First-principles data

At the HSE06 level, Sr2SO5 (C2) shows a calculated band gap of 3.23 eV.
At the PBEsol+DMFT level, MoPd5Cu2 (Fmmm) shows a calculated band gap of 0.00 eV.
According to AM05, YBi5Sc2O12 (P1) has a calculated band gap of 2.48 eV.
At the GW (G0W0@r2SCAN) level, CuAgGaAlTe4 (C2) shows a calculated band gap of 0.89 eV.
At the HISS+SOC level, the (100) surface of RbKBi2O4 (C2) (16.3 Å film) shows a calculated band gap of 3.33 eV.
At the HISS level, a (100) film of Ti7Nb3 (about 13 Å thick (on the ordered crystal's own axes), with Zr for the outermost Ti) shows a calculated band gap of 0.00 eV.
According to GW (G0W0@r2SCAN), ordered GaTe0.5Se0.5 (P63mc) has a calculated band gap of 1.58 eV. Measurements on GaTe0.5Se0.5 (alloy, monoclinic, C2/m) find a band gap of 1.8 eV (nanostructure, photoluminescence).
According to r2SCAN, the (010) surface of Au6Ag2In (C2/m) (6.3 Å film) has a calculated band gap of 0.00 eV.